formula & space group & case & method & remark & result & expt. \\
\hline
monoclinic BaO3Sb & C2/m, no. 12 & - & SevenNet-0 (machine-learned potential) & - & volume 15.7 Å³/atom & - \\
SiSe2 & Ibam & - & G0W0+BSE & - & binding energy of the lowest direct exciton 0.797 eV; refractive index at 589 nm with excitons 2.238 & - \\
orthorhombic Cu2Ni2RhTi & Imm2, no. 44 & SL with (m, n) = (1, 1) & WC & doubtful: the average over energy may be far from the value at the Fermi level itself, and can even change the other way & density of states within about 0.4 eV of the Fermi level 0.928 states/eV per atom & - \\
tetragonal SiS2 & I-42d & - & GGA-PBEsol & - & volume 21.7 Å³/atom & volume 21.34 Å³/atom (diffraction) \\
tetragonal MoPd2 & I4/mmm, no. 139 & - & r2SCAN+SOC & - & density of states within about 0.4 eV of the Fermi level 0.715 states/eV per atom & - \\
tetragonal AgGaS2 & - & - & EV93 & - & calculated band gap 1.68 eV & band gap 2.75 eV (298 K) \\
ZrNbC & P-3m1 & 4 + 4 superlattice & r²SCAN & - & volume 15.6 Å³/atom & - \\
orthorhombic CoIrMo2Rh2Ta2 & Pmmm, no. 47 & SL with (m, n) = (1, 1) & HSE12 & - & volume 14.5 Å³/atom & - \\